HSEsol run on La4Cu6MnS10 (No. 2) finished: average volume per atom = 18.8 Å³/atom [observed: volume = 19.36 Å³/atom (diffraction)]
HSE06 hybrid DFT run on CdMoTeO6 (cadmium telluromolybdate) (No. 113) finished: average volume per atom = 14.4 Å³/atom [observed: volume = 14.05 Å³/atom (diffraction)]
r2SCAN meta-GGA run on SrSn2Se4 (No. 43) (remark: it relaxed far from the starting structure) finished: average volume per atom = 31.2 Å³/atom [observed: volume = 28.99 Å³/atom (293 K, diffraction)]
DFT (PBE) run on K3SmGa3B12S12I (No. 182) finished: average volume per atom = 21.6 Å³/atom [observed: volume = 21.05 Å³/atom (293 K, diffraction)]
PBE0 run on full-Heusler Rh2MnGe finished: average volume per atom = 13.8 Å³/atom
DFT-LDA run on KBaB5O9 (No. 14) finished: average volume per atom = 11.8 Å³/atom [observed: volume = 12.29 Å³/atom (296 K, diffraction)]
LAK run on A15 Nb3Sn (Pm-3n) finished: average volume per atom = 19.5 Å³/atom [observed: volume = 18.64 Å³/atom (diffraction)]
r2SCANh run on Ru2VSi (Fm-3m) finished: average volume per atom = 12.8 Å³/atom
AM05 run on tetragonal thallium monosulfide (No. 140) finished: average volume per atom = 26.2 Å³/atom [observed: volume = 25.76 Å³/atom (diffraction)]
DFT (PBEsol) run on P-phase sodium niobate (No. 57) finished: average volume per atom = 11.8 Å³/atom [observed: volume = 11.89 Å³/atom (diffraction)]
HSE06+D3 run on MgZn2-type ScFe2 finished: average volume per atom = 14.9 Å³/atom [observed: ScFe2 (Fd-3m): volume = 14.53 Å³/atom (diffraction)]
r2SCANh run on C15 ZrV2 (No. 227) finished: average volume per atom = 17.6 Å³/atom [observed: volume = 17.09 Å³/atom (diffraction)]
DFT (PBEsol) run on ZrSeS (No. 156) finished: average volume per atom = 23.6 Å³/atom
vdW-DF2 run on MgCu2-type HfMo2 finished: average volume per atom = 19.1 Å³/atom [observed: volume = 17.97 Å³/atom (diffraction)]
optB86b-vdW run on spessartine (Mn3Al2Si3O12) finished: average volume per atom = 9.9 Å³/atom [observed: volume = 9.81 Å³/atom (348 K, diffraction)]
BLYP run on α-MnS (Fm-3m) finished: average volume per atom = 18.0 Å³/atom [observed: volume = 17.82 Å³/atom (diffraction)]
RPBE run on YNiAl (No. 189) finished: average volume per atom = 18.8 Å³/atom
MS2 run on Ba3Ta2Se9 (P21/c) finished: average volume per atom = 28.9 Å³/atom [observed: volume = 28.37 Å³/atom (273 K, diffraction)]
rVV10 run on Cu2ZnGeSe4 (copper zinc germanium selenide) (No. 82) finished: average volume per atom = 23.1 Å³/atom [observed: Cu2ZnGeSe4 (I-42m): volume = 21.73 Å³/atom (diffraction)]
r2SCAN+D3 run on red bronze KMo3O9 (No. 12) finished: average volume per atom = 13.3 Å³/atom [observed: volume = 13.59 Å³/atom (diffraction)]
PBE0 run on B35 iron germanide finished: average volume per atom = 15.6 Å³/atom [observed: FeGe (P213): volume = 12.89 Å³/atom (diffraction)]
HSE06+D3 run on Ba3MgTa2O9 (P-3m1) finished: average volume per atom = 13.3 Å³/atom [observed: volume = 13.65 Å³/atom (diffraction)]
revPBE run on Ba2BiInSe5 (No. 36) finished: average volume per atom = 32.6 Å³/atom [observed: volume = 30.29 Å³/atom (293 K, diffraction)]
PET-MAD (a learned potential that was trained on r2SCAN), at its own relaxed structure and not DFT's run on AlB2-type yttrium diboride finished: average volume per atom = 12.2 Å³/atom [observed: volume = 12.12 Å³/atom (diffraction)]